Calculated properties

| Formula | Symmetry | System | Theory | Cell volume per atom [Å^3/atom] | experimental value |
|---|---|---|---|---|---|
| zincblende mercury(II) sulfide | - | - | HSE06+D3 | 24.9 | volume 25.05 Å³/atom (diffraction) |
| Lu2Ir3Si5 | Ibam | - | DFT (r2SCAN) | 16.1 | - |
| chalcopyrite cadmium germanium diarsenide | - | - | HSE06+D3 | 24.2 | - |
| Na<sub>2</sub>ZnSnS<sub>4</sub> | Pmn2<sub>1</sub> | - | hybrid DFT (HSE06) | 25.4 | - |
| Mo<sub>11</sub>OsSi<sub>24</sub> | P1 | - | DFT (r2SCAN) | 13.3 | - |
| ordered In<sub>0.5</sub>Al<sub>0.5</sub>O | R-3m | - | r2SCAN+rVV10 | 11.6 | - |
| Ta<sub>3</sub>C<sub>2</sub> | R-3m | no spin | DFT (r2SCAN) | 12.7 | - |
| La<sub>2</sub>Cu(SeO<sub>3</sub>)<sub>4</sub> | P2<sub>1</sub>/c | - | DFT (r2SCAN) | 15.8 | - |